## La2Co3 (Cmce, no. 64), ε_[100] = +3%, uniaxial
r²SCAN results
density of states within about 0.2 eV of the Fermi energy: 0.826 states/eV per atom
spin polarization ratio near the Fermi energy: -17.02 %
largest single-site spin moment (m_max): 1.665 μ_B
measured: unstrained La2Co3 (Cmce): ordered moment 0.35 μB (powder, for Co, neutron diffraction)

## Sn4TaGe3 (P3m1, no. 156)
AM05 results
density of states within about 0.2 eV of the Fermi energy: 0.606 states/eV per atom

## TaV2MoSe6 (R3, no. 146), +2.25% biaxial strain parallel to (0001)
GGA-PBEsol results
remark: doubtful
density of states within about 0.2 eV of the Fermi energy: 0.480 states/eV per atom
largest single-site spin moment (m_max): 1.930 μ_B

## rocksalt europous oxide, ε_[111] = -0.5%, uniaxial
PBE+U results
remark: doubtful: the result may owe much to the strain of another method's geometry
density of states within about 0.2 eV of the Fermi energy: 0.133 states/eV per atom
spin polarization ratio near the Fermi energy: 99.75 %

## Li2PtCd (F-43m), on the lattice of Li2PtGa
r²SCAN results
density of states within about 0.2 eV of the Fermi energy: 0.260 states/eV per atom
Fermi velocity averaged over the Fermi surface: 9.223 10⁵ m/s
stiffness matrix element C11: 141.0 GPa
stiffness matrix element C12: 141.7 GPa
stiffness matrix element C44: 44.10 GPa

## CoCuSn2 (P-3m1, no. 164), -1% biaxial strain parallel to (11-20)
r²SCAN results
density of states within about 0.2 eV of the Fermi energy: 0.592 states/eV per atom
Fermi velocity averaged over the Fermi surface: 5.854 10⁵ m/s
E_strain: 1.834 meV atom⁻¹
⟨σ∥⟩ (tension positive): -1.586 GPa

## molybdenum monophosphide (I4_1md, no. 109)
GGA-PBEsol results
density of states within about 0.2 eV of the Fermi energy: 0.590 states/eV per atom
Fermi velocity averaged over the Fermi surface: 4.088 10⁵ m/s

## IrCu (P-6m2, no. 187)
GGA-PBEsol results
density of states within about 0.2 eV of the Fermi energy: 1.190 states/eV per atom
Fermi velocity averaged over the Fermi surface: 3.002 10⁵ m/s

## TiZr2VSi4 (Pmm2, no. 25)
GGA-PBE results
density of states within about 0.2 eV of the Fermi energy: 0.571 states/eV per atom

## CdGeAs4N2 (P-6m2)
GGA-PBEsol results
density of states within about 0.2 eV of the Fermi energy: 0.440 states/eV per atom

## fluorite-type cobalt disilicide (Fm-3m, no. 225)
r²SCAN results
density of states within about 0.2 eV of the Fermi energy: 0.321 states/eV per atom
Fermi velocity averaged over the Fermi surface: 7.872 10⁵ m/s
temperature of fusion (T_fus): 1895 K
measured: melting point 1326 °C (CaF2 type)

## Li2RhAl (F-43m), on the lattice of Li2RhGa
GGA-PBE results
density of states within about 0.2 eV of the Fermi energy: 0.325 states/eV per atom
Fermi velocity averaged over the Fermi surface: 7.936 10⁵ m/s